Computed values

With r2SCAN+D4, we obtain for (C3H3N3)2(I2) (P-1) an E_form of 0.1 eV per atom.

With a search for the first decomposition (r2SCAN+U), in part estimated by learned potentials, we obtain for Cs2KMnO4 (Cmc2_1) (remark: the crystal is unstable) a reaction energy for O2 evolution of 4.55 eV per molecule.

Calculations on NaMn3O6 (P1) with DFT (PBE) yield an E_form of -1.7 eV per atom.

Calculations on lead diiodide (PbI2) (Cm) with DFT (PBE) yield a net magnetization of 0.0 μ_B/atom.

With DFT (r2SCAN), we obtain for AgCoCrS3 (R3m) a calculated smallest direct band-gap energy E_g,dir of 1.04 eV.

With DFT (PBE), we obtain for Na4(BO3)Cl (P-6m2) a ρ of 2.16 g/cm^3, a formation energy with respect to competing phases of 136 meV per atom and an energy of cohesion of 4.17 eV per atom.

With r2SCAN+U, we obtain for LuMgV2O6 (P1) a ρ of 6.19 g/cm^3.

Calculations on molybdenum(III) chloride (MoCl3) (Pm-3m) with r2SCAN+rVV10 yield a net magnetization of 0.0 μ_B/atom.

Calculations on Lu2BeO4 (P2_1/m) with hybrid DFT (HSE06) yield a calculated smallest direct band-gap energy E_g,dir of 5.73 eV.

With hybrid DFT (HSE06), we obtain for MgZrN2 (R-3m) a net magnetization of 0.0 μ_B/atom.

Calculations on Pd2FeAl (I4/mmm) with DFT (r2SCAN) yield a net magnetization of 0.0 μ_B/atom.

With r2SCAN+rVV10, we obtain for BaLu2S4 (Amm2) a ρ of 5.45 g/cm^3, a formation energy with respect to competing phases of 101 meV per atom and an energy of cohesion of 5.74 eV per atom. As measured, BaLu2S4 (CaFe2O4 type, Pnma) has a density of 5.99 g/cm³ (X-ray density).

Calculations on FeCuSb (P4/nmm) with DFT (r2SCAN) yield a net magnetization of 0.9 μ_B/atom. Measurements on it find a saturation moment per atom of 0.5667 μB (polycrystal, 2 K, SQUID magnetometry).

With DFT (r2SCAN), we obtain for Li2Lu2ON2 (R-3m) a calculated E_g of 3.2 eV.

Calculations on BaCrO3(TeO3) (P21) with r2SCAN+U yield a net magnetization of 0.0 μ_B/atom.

Calculations on NiS4 (P-1) with r2SCAN+rVV10 yield a V/N of 20 Å³/atom.

With hybrid DFT (HSE06), we obtain for Na4Cu2Se3 (I4/mmm) a net magnetization of 0.0 μ_B/atom.

Calculations on potassium tetrafluoroaurate(III) (KAuF4) (Cc) with DFT (r2SCAN) yield a V/N of 21 Å³/atom. In the lab, KAuF4 (I4/mcm) shows a volume of 17.01 Å³/atom (diffraction).

Calculations on PtSnTe (Pca2_1) with DFT (r2SCAN) yield a V/N of 23 Å³/atom.

Calculations on LiMgBeH5 (P-1) with hybrid DFT (HSE06) yield a calculated smallest direct band-gap energy E_g,dir of 5.61 eV.

Calculations on LaMnC (P4/nmm) with DFT (r2SCAN) yield a ρ of 6.46 g/cm^3, a formation energy with respect to competing phases of 68 meV per atom, an energy of cohesion of 5.09 eV per atom and a Fermi-level density of states of 0.66 per eV per atom.

Calculations on Mn2Ir4ZnGa (R-3m) with DFT (r2SCAN) yield a ρ of 15.33 g/cm^3, a formation energy with respect to competing phases of 9 meV per atom, an energy of cohesion of 5.34 eV per atom and a Fermi-level density of states of 0.47 per eV per atom.

Calculations on InZrSe3 (P-3m1) with r2SCAN+rVV10 yield a V/N of 27 Å³/atom.

With DFT (r2SCAN), we obtain for Li2PdF4 (P21/c) a ρ of 3.79 g/cm^3 and an energy of cohesion of 3.90 eV per atom.

With DFT (r2SCAN), we obtain for RbCuI2 (I-4m2) a net magnetization of 0.0 μ_B/atom.

With r2SCAN+rVV10, we obtain for LaGeI (P-3m1) a bulk modulus B_0 of 28 GPa.

With DFT (r2SCAN), we obtain for Mn4PdAg (P4/mmm) a V/N of 15 Å³/atom.

Calculations on magnesium carbodiimide (MgCN2) (R-3m) with derived from r2SCAN and from AFQMC on cohesion (with the RPA's size correction) yield a volume-normalised AFQMC cohesive energy of 0.498 eV/Å³.

With r2SCAN+rVV10, we obtain for chlorine oxytrifluoride (ClOF3) (I-4) a ρ of 2.47 g/cm^3, a formation energy with respect to competing phases of 19 meV per atom and an energy of cohesion of 1.95 eV per atom.

With DFT (r2SCAN), we obtain for Mo2Be3Si (P6_3/mmc) a bulk modulus B_0 of 220 GPa.

With r2SCAN+D3, we obtain for MgCd2O(OH)4 (P-3m1) a ρ of 4.78 g/cm^3 and a formation energy with respect to competing phases of 37 meV per atom.

Calculations on Mn4FeAu (P4/mmm) with DFT (r2SCAN) yield a net magnetization of 0.0 μ_B/atom.